LAK predicts that Ge (space group Ia-3) has a V/N of 22.6 A^3/atom. As measured, Ge (Fd-3m) has a volume of 22.63 Å³/atom (diffraction).

PBEsol gives the tungsten molybdenum oxide WMoO<sub>6</sub> (space group No. 4) (remark: doubtful) an effective mass of electrons of 0.46 m0.

GFN1-xTB (tight binding) gives Al3P2As (space group Cm) a lowest Γ-point phonon frequency excluding acoustic modes (imaginary reported as negative) of 63.78 cm^-1.

PBE predicts that the lanthanum lead sulfide La<sub>2</sub>PbS<sub>4</sub> (space group No. 122) (+3% uniaxial strain along [110], other dimensions held) (remark: doubtful) has an effective mass of electrons of 0.56 m0.

PBE gives the magnesium tin oxide MgSn<sub>3</sub>O<sub>4</sub> (space group No. 99) (at 3 GPa) a V/N of 16.7 A^3/atom.

GFN1-xTB (tight binding) gives WMoS2Se2 (space group P3m1) (+2% uniaxial strain along [11-20]) a hole effective mass (harmonic mean over directions) of 0.635 m0, an energy relative to the unstrained structure of 3.405 meV atom⁻¹ and a uniaxial stress (tension positive) of 2.937 GPa.

PBEsol gives the cadmium zinc oxide CdZn<sub>4</sub>O<sub>5</sub> (space group No. 160) (remark: doubtful: the gap is so narrow that the bands may be crossed or inverted) a theoretical smallest direct gap of 0.077 eV.

AM05 gives L12 AuCu3 (space group Pm-3m) a lowest Γ-point phonon frequency excluding acoustic modes (imaginary reported as negative) of 145.3 cm^-1.

SevenNet-0 (machine-learned potential) gives the hafnium zirconium niobium oxide HfZr<sub>2</sub>NbO<sub>8</sub> (space group No. 21) (remark: without LO-TO splitting) a highest optical phonon frequency at Γ of 643 cm^-1.

SevenNet-l3i5 (machine-learned potential) predicts that ζ-MnZn<sub>13</sub> has a formation energy per atom of -0.03 eV per atom.

PBE predicts that Au (remark: doubtful) has an incompressibility of 141 GPa. As measured, it has a bulk modulus of 171 GPa.

HSE06 predicts that HfCu3O4 (space group P2/m) (at 1.5 GPa) has a theoretical bandgap of 1.91 eV.